We ran r²SCAN on TaCr₂InB₄ in Pmmm and found that its volume is 10 Å^3/atom.

We ran HSE06+D3 on C₁₈H₁₆N₂S₄ in P1̄ and found that its volume is 11 Å^3/atom.

We ran PET-OMAD-S (machine-learned potential) on vacancy-ordered double perovskite Rb2TeCl6 in Fm-3m and found that its volume is 30 Å^3/atom. Experiment gives it a volume of 29.66 Å³/atom (diffraction).

When MnAgCu₂ in R3̄m is calculated with GGA-PBEsol, the volume is 13 Å^3/atom.

We ran GGA-PBEsol on Y₆N₅F in C2/m (biaxially strained by +2% in the (001) plane) and found that its volume is 15 Å^3/atom.

We ran GGA-PBEsol on Sc₃Co₄Cu in R3̄m and found that its volume is 13 Å^3/atom.

We ran GGA-PBEsol on Sc₂GeTe in P3̄m1 and found that its volume is 23 Å^3/atom.

When LiLa2RuO6 in P21/c (+1.2% biaxial strain in the (001) plane) is calculated with r²SCAN, the volume is 12 Å^3/atom. When unstrained LiLa2RuO6 (P21/c) is measured, the volume is 12.20 Å³/atom (diffraction).